DFT results

GaInO3 (space group C2/c)
functional: r2SCAN
average volume per atom: 12.4 Å^3/atom
lab value: GaInO3 (P63/mmc): volume = 11.42 Å³/atom (diffraction)

Mg2SnSiN4 (space group I-42m)
functional: HSE06
length of lattice vector a: 4.498 Å
c-axis length: 9.479 Å
mass per unit volume: 4.353 g/cm3
mean nearest-neighbour (NN) spacing: 1.877 Å
minimum distance from Sn to its nearest neighbors: 2.077 Å
distance from Sn to its farthest first-shell neighbor: 2.077 Å

TiNiCo8Nb2 (space group P3m1)
functional: PBEsol
average volume per atom: 11.6 Å^3/atom

Hf2CS (space group P6_3/mmc), using the Hf2CSe cell parameters
functional: HSE06
calculated E_gap: 0.00 eV

GeGa2S4 (space group I-4m2)
functional: PET-OMAD-S (machine-learned potential)
remark: without LO-TO splitting
maximum zone-center phonon frequency (no LO-TO splitting): 346 1/cm

IrUSi (space group Pnma), +1% biaxial strain parallel to (001)
functional: EV93
magnetic moment: 0.45 μB/atom

Sn3PtS3Se5 (space group P3m1)
functional: rev-vdW-DF2
enthalpy of formation: -0.39 eV/atom

In3NiMn2 (space group P4/mmm)
functional: r2SCAN
enthalpy of formation: -0.04 eV/atom

Ni5CuIn9 (space group P31m)
functional: HSE12s
average DOS within approximately ±0.4 eV of the Fermi level: 0.232 states/eV per atom

PbSnFe (space group Ima2), opposite spins on successive (001) layers
functional: HSE06
calculated E_gap: 0.00 eV

AlAuGeSe4 (space group I-4)
functional: PBEsol
electron effective mass: 0.11 m₀

LiBaSeF (space group P4/nmm)
functional: DD-PBE0
calculated E_g (direct): 4.763 eV